Simulation summary

niobium monocarbide (I4/mmm, No. 139), Mo<sub>Nb</sub> center, -0.8% biaxial strain in the (001) plane, 1/16 doping by rev-vdW-DF2 (remark: doubtful: it includes the strain energy of another functional's geometry) -> substitution energy E<sub>sub</sub> 1.23 eV
Mg4ZnO5 (I4/m) by PBE (remark: doubtful: it includes the strain energy of another functional's geometry) -> heat of formation -2.33 eV/atom
SnSi<sub>2</sub> (I4/mmm, No. 139) by PET-OMat-S (machine-learned potential) -> mean atomic volume 19.8 Å3/atom
hafnium titanate (Pmmm, No. 47) by PBE -> a-axis length 3.113 angstrom, lattice parameter b 6.709 angstrom, c 6.747 angstrom, ρ<sub>calc</sub> 6.843 g/cc, mean NN distance 2.015 angstrom, Hf–neighbour distance averaged over the 6 closest atoms 2.065 angstrom [experiment: HfTiO4 (Pbcn): density = 7.21 g/cm³]
Zn<sub>6</sub>GaAl<sub>3</sub>O<sub>12</sub> (Cm, No. 8) by HSE06@PBE -> computed E<sub>g</sub> 3.30 eV
In<sub>4</sub>NPAs<sub>2</sub> (R3m, No. 160), (11-20) slab, d<sub>slab</sub> = 4.1 Å by PBEsol -> mean NN distance 2.371 angstrom, z<sub>max</sub> − z<sub>min</sub> of the slab's atomic positions 3.013 angstrom, shortest interatomic contact 2.067 angstrom
Sb<sub>4</sub>Se<sub>3</sub>Te<sub>3</sub> (P-1, No. 2), (110) slab, d<sub>slab</sub> = 7.0 Å by PBEsol -> mean NN distance 2.691 angstrom, z<sub>max</sub> − z<sub>min</sub> of the slab's atomic positions 6.866 angstrom, shortest interatomic contact 2.556 angstrom
GaAlN2 (Pmc21), (010) surface, 5.4 Å film by PBEsol -> EA 3.55 eV
Ge<sub>4</sub>SnSiN<sub>8</sub> (P1, No. 1) by PBE (remark: doubtful) -> harmonic mean of the directional hole effective masses 1.435 m0
B2 KCl (Pm-3m) by PBE+D4 -> heat of formation -2.05 eV/atom [experiment: KCl (NaCl type, Fm-3m): formation enthalpy = -104.4 kcal/mol (298 K)]
rutile GeO2 (P42/mnm), (001) surface, 5.8 Å film by HSE06@PBE -> EA 5.51 eV
AgCu2 (P-3m1), (10-10) surface, 7.0 Å film by r2SCAN -> surface energy 1.25 J m-2
CsCl-type TiZn, (110) slab, d<sub>slab</sub> = 6.6 Å by PBEsol -> work function 4.42 eV
TiTaC (Imma, No. 74), Sc<sub>Ti</sub> center, 1/8 substitution by PET-MAD-S 1.6 (machine-learned potential) -> substitution energy E<sub>sub</sub> 0.54 eV
indium arsenide by PBEsol -> mean atomic volume 28.3 Å3/atom [experiment: volume = 27.79 Å³/atom (diffraction)]
WMoS<sub>4</sub>, freestanding sheet, biaxially strained in-plane by +2% by PBEsol+U -> EA 4.45 eV
Zn<sub>2</sub>SSe (P3m1, No. 156), (11-20) slab, d<sub>slab</sub> = 7.9 Å by PBE -> surface energy 0.28 J m-2
CsRbH<sub>2</sub> (P4/mmm, No. 123) by r2SCAN+D3(BJ) -> mean atomic volume 29.0 Å3/atom
white tin (tin) by PW91 -> electronic density of states near the Fermi level (within about 0.2 eV) 0.504 states/eV per atom, ⟨v<sub>F</sub>⟩ 12.34 10⁵ m/s
AlSb (F-43m), (110) surface, 6.6 Å film by PBE -> VBM depth below vacuum 4.89 eV [experiment: ionisation energy = 5.22 eV (single crystal, (110) face, 2e+17 carriers per cm³, 300 K, p-type, photoemission threshold)]
Si4Ge3C (P3m1) by PBE -> mean atomic volume 18.9 Å3/atom
SnGe<sub>3</sub>Te<sub>4</sub> (Pm-3m, No. 221) by PET-MAD-S 1.6 (machine-learned potential) -> mean atomic volume 28.1 Å3/atom
TiVSi4 (Amm2), (010) surface, 7.0 Å film by PBE -> work function 4.50 eV
Hf<sub>2</sub>Au (I4/mmm, No. 139), neutral V<sub>Au</sub> center, biaxially strained by -0.75% in the (001) plane, cell of 27 atoms by r2SCAN -> electronic density of states near the Fermi level (within about 0.4 eV) 0.479 states/eV per atom